When the (11-20) face of wurtzite GaP (7.8-Å-thick slab) is calculated with HSE06@PBE, the calculated minimum direct band gap is 2.648 eV. Experiment gives GaP (P63mc) a band gap of 2.19 eV (nanostructure, film, 10 K, photoluminescence excitation).
When the (11-20) face of Ga2PAs (P3m1) (3.9-Å-thick slab) is calculated with PBE+D4, the calculated minimum direct band gap is 1.894 eV. Experimentally, GaP0.5As0.5 (alloy, F-43m) has a smallest direct gap of 2.04 eV (polycrystal, 1e+17 carriers per cm³, 300 K, electroreflectance).
We ran HSE06@PBE on A-type Y2O3 and found that its calculated minimum direct band gap is 6.362 eV. When Y2O3 (Ia-3) is measured, the band gap is 5.6 eV (approximate).
We ran HSE06@PBE on the (11-20) face of MgZn3O4 (P3m1) (4.9-Å-thick slab) and found that its calculated minimum direct band gap is 3.577 eV. When Mg0.25Zn0.75O (alloy, wurtzite, P63mc) is measured, the band gap is 3.8 eV (film, 300 K, optical absorption).
We ran HSE06 on an atomically thin sheet of BP (P6_3/mmc) (1 layer thick) and found that its calculated minimum direct band gap is 1.379 eV. Experimentally, BP (F-43m) has a smallest direct gap of 4.25 eV (film, photo- and electroreflectance).
We ran PBE on a (0001) thin film of Si3N4 (~7 Å thick, outermost N replaced by As) and found that its calculated minimum direct band gap is 1.281 eV.
We ran HSE03 on the (110) face of CuInTe2 (I-42d) (8.9-Å-thick slab) and found that its calculated minimum direct band gap is 1.256 eV. When bulk CuInTe2 (chalcopyrite, I-42d) is measured, the band gap is 0.98 eV.
When In2GaAlN4 (Cm) is calculated with HSE06@PBE, the calculated minimum direct band gap is 1.712 eV.
We ran HSE06 on the (110) face of sphalerite-type CdSe (8.6-Å-thick slab) and found that its calculated minimum direct band gap is 2.322 eV. Experiment gives bulk CdSe (zincblende, F-43m) a band gap of 1.7 eV (300 K).
When the (11-20) face of LiNbO3-type LiTaO3 (5.1-Å-thick slab) is calculated with r2SCAN, the calculated minimum direct band gap is 4.440 eV. When bulk LiTaO3 (R3c) is measured, the smallest direct gap is 4.9 eV (298 K).
We ran HSE06@PBE on the (100) face of monoclinic GaAlO3 (C2/m) (11.8-Å-thick slab) and found that its calculated minimum direct band gap is 5.112 eV. In the lab, GaAlO3 (alloy, R-3c) shows a band gap of 6.45 eV (film, XPS energy-loss onset).
When MoSeS (C2/m) is calculated with HSE06@PBE, the calculated minimum direct band gap is 1.788 eV.
We ran HSE06@PBE on antifluorite K2Se (Fm-3m) and found that its calculated minimum direct band gap is 3.413 eV.
When WMoSSe3 (Cm) is calculated with optB88-vdW, the calculated minimum direct band gap is 1.432 eV.
When the (110) surface of CaBrCl (P2/m) (7.1 Å film) is calculated with LDA, the calculated minimum direct band gap is 4.506 eV.
We ran HSE06 on beta-SiC and found that its calculated minimum direct band gap is 5.733 eV. When SiC (F-43m) is measured, the smallest direct gap is 6.0 eV (3C, 298 K).
When the (11-20) surface of Y2ScGaN4 (R3m) (4.9 Å film) is calculated with HSE06, the calculated minimum direct band gap is 1.651 eV.
When wurtzite InN (P6_3mc) is calculated with HSE06, the calculated minimum direct band gap is 0.755 eV. Experimentally, InN (P63mc) has a band gap of 0.7 eV (approximate).
We ran HSE06 on the (010) face of Pb3Sn2Se2Te3 (Imm2) (12.5-Å-thick slab) and found that its calculated minimum direct band gap is 0.883 eV.
When HfSiO4 (Cmmm) is calculated with PBE, the calculated minimum direct band gap is 1.957 eV.
We ran HSEsol on the (110) face of NaI (Fm-3m) (11.3-Å-thick slab) and found that its calculated minimum direct band gap is 4.145 eV. Experiment gives bulk NaI (Fm-3m) a band gap of 5.96 eV (from Wannier series limit, n=1 and 2 lines, optical exciton series).
When the (110) face of Li3PS2Se2 (Fmm2) (8.7-Å-thick slab) is calculated with HSE06@PBE (remark: doubtful: the step to a band edge, which was taken from another method's bands, may not hold here), the calculated minimum direct band gap is 3.373 eV.
When a (11-20) thin film of CdHgTe2 (around 7 Å thick, {110} surface in the parent cubic setting) is calculated with AM05, the calculated minimum direct band gap is 1.302 eV.
When the (110) face of α-Li2O (14.7-Å-thick slab) is calculated with HSE06@PBE, the calculated minimum direct band gap is 4.864 eV.
When the (11-20) face of Hg2PBr (R3m) (8.6-Å-thick slab) is calculated with PBEsol, the calculated minimum direct band gap is 1.180 eV.
We ran LDA (VWN) on PbSe (Cmcm) and found that its calculated minimum direct band gap is 0.658 eV. As measured, PbSe (rocksalt, Fm-3m) has a smallest direct gap of 0.29 eV (300 K).
We ran HSEsol on the (11-20) face of AgCuCl2 (P3m1) (3.9-Å-thick slab) and found that its calculated minimum direct band gap is 2.957 eV.
We ran PBE on AlVC2 (R3m) and found that its calculated minimum direct band gap is 1.483 eV.
When a sheet of 1T-SnSe2 (P-3m1) (3 layers) is calculated with LDA, the calculated minimum direct band gap is 0.785 eV. When bulk SnSe2 (CdI2 type (C6), P-3m1) is measured, the smallest direct gap is 1.62 eV (direct transition, optical absorption).
We ran HSE06 on the (11-20) face of In2GaPAs2 (P3m1) (6.3-Å-thick slab) and found that its calculated minimum direct band gap is 1.460 eV.
We ran PBE on Al3PAs2 (P3m1) and found that its calculated minimum direct band gap is 2.010 eV.
When the (100) face of GaAlN2 (Pmn2_1) (9.5-Å-thick slab) is calculated with HSE06@PBE, the calculated minimum direct band gap is 3.569 eV.